When MgHfRuRh [F-43m] is calculated with DFT (LDA), the atomic volume is 15.1 Å³/atom.
When Rb2LiAsF6 [Fm-3m] is calculated with DFT (LDA), the ⟨ε∞⟩ is 2.586, the orientationally averaged refractive index in the long-wavelength limit is 1.608 and the birefringence Δn (ne − no) is 0.000.
We ran hybrid DFT (HSE06) on ordered Sn0.25Si0.75 [Pmmn] (-2.25% biaxial strain in the (010) plane) and found that its longest Sn–neighbour distance in the first coordination sphere is 2.586 Å and its out-of-plane strain normal to (010) is 1.300 %.
When Na2GeBr3Cl [Amm2] is calculated with HISS (remark: doubtful: the cell and its end members may not have kept one structure), the excess enthalpy over a mechanical mixture of Cmmm Na2GeBr4 and Cmmm Na2GeCl4 is 6.320 meV atom⁻¹.
When YMnCoGe2 [F222] is calculated with DFT (r2SCAN), the DOS within ~0.4 eV of EF is 0.542 states/eV per atom, the spin polarization around the Fermi energy is -21.27 %, the maximum zone-centre phonon frequency ω_max of the modelled cell is 277.2 cm^-1 and the largest on-site spin moment is 3.566 μ_B.
When ordered Cd0.6Hg0.4Se0.6Te0.4 [Cm] is calculated with hybrid DFT (HSE06), the calculated band-gap energy is 0.50 eV.
When Hf2NbS3Te3 [P3m1] is calculated with r2SCAN+rVV10, the incompressibility is 33 GPa.
We ran r2SCAN+rVV10 on Sr2Cr3As2O2 [I-4m2] (at 4 GPa) and found that its DOS within ~0.2 eV of EF is 0.263 states/eV per atom, its spin polarization around the Fermi energy is 9.29 % and its largest on-site spin moment is 3.278 μ_B. Measurements on Sr2Cr3As2O2 (I4/mmm) at ambient pressure find an ordered moment of 2.68 μB (for Cr, neutron powder diffraction).
We ran DFT (PBEsol) on BiTlF6 [R-3] (-1.2% biaxial strain in the (10-10) plane) and found that its calculated band-gap energy is 2.28 eV.
When CsLiHgTe2 [I-4m2] is calculated with hybrid DFT (HSE06), the atomic volume is 34.4 Å³/atom.
We ran DFT (r2SCAN) on Sr4N2HCl [R-3m] and found that its heat of formation is -1.23 eV atom⁻¹.
When α-Sn (-3% uniaxial strain along [110], other dimensions held) is calculated with DFT (LDA), the DOS within ~0.2 eV of EF is 0.080 states/eV per atom.